Crystal; Symmetry; Case; Theory; Remark; Result; expt.
CsSnClI2; #47; uniaxially strained by -1% along [010]; revPBE; -; electron band mass 0.80 mₑ; -
Hf2NbO6; #164; uniaxially strained by +1.5% along [1-100]; PET-OMAD-S (machine-learned potential); -; "E_strain 1.738 meV/atom; axial stress under uniaxial loading (tensile positive) 3.514 GPa"; -
PbSnCSe; #160; -; DFT (LDA); -; mean atomic volume 25 Å³ per atom; -
ZnSnO2; -; 2D sheet; DFT-PBEsol; -; E_form -1.1 eV atom⁻¹; -
defect chalcopyrite CdIn2Se4; -; -; DFT-PBE; -; theoretical bandgap 1.0 eV; band gap 1.3 eV (β, indirect, absorption edge)
Cs2KCrF7; #127; -; PBE+U; -; largest local spin magnetic moment μ_spin 2.000 μ_B; -
Cu2V2O7; #12; +2.25% shear, axes [100] and [010]; DFT-PBE; -; net spin moment 0.0 μB per atom; -
ordered Zn0.5Hg0.5Br2; -; 2D sheet; HSE06@PBE; -; ionization energy 7.5 eV; -
LaMn2Zn3; #63; -; DFT-PBE; -; "cell parameter a 10.26 angstrom; lattice parameter b 8.440 angstrom; lattice parameter c 5.210 angstrom"; -
ordered CdTe0.5Se0.5; #8; uniaxially strained by +1.5% along [010]; HSE06@PBE; -; theoretical minimum vertical band gap 1.145 eV; -
1T-PtS2; -; -; vdW-DF-C09; doubtful: it relaxed to a cell whose proportions differ from the given one's by over 8%; "elastic tensor component C44 58.75 GPa; Poisson's ratio (Hill) 0.203"; -
ZrTi6N7; R-3m; +0.75% uniaxial strain along [1-100]; DFT-PBE; -; mean atomic volume 10 Å³ per atom; -
Co9Al2Ge; #164; -; SevenNet-l3i5 (machine-learned potential); -; E_form -0.2 eV atom⁻¹; -
LaPd2Sb2; P4/nmm; -; DFT (r2SCAN); -; DOS within ~0.2 eV of EF 0.349 states/eV per atom; -
B2 CuZn; -; -; DFT-PBE; -; "DOS within ~0.2 eV of EF 0.253 states/eV per atom; ⟨vF⟩ 13.44 10⁵ m/s; Voigt–Reuss–Hill shear modulus 32.77 GPa; VRH Young's modulus 89.70 GPa; elastic tensor component C11 121.6 GPa; elastic tensor component C12 109.8 GPa"; "shear modulus 36.9 GPa (298 K, Hill average of single-crystal elastic constants, ultrasonic), C11 129.1 GPa (experiment), C12 109.7 GPa (experiment); CuZn (bcc): Young's modulus 98.067 GPa (polycrystal)"
ZrNb7N8; #65; -; DFT-PBEsol; -; DOS within ~0.4 eV of EF 0.452 states/eV per atom; -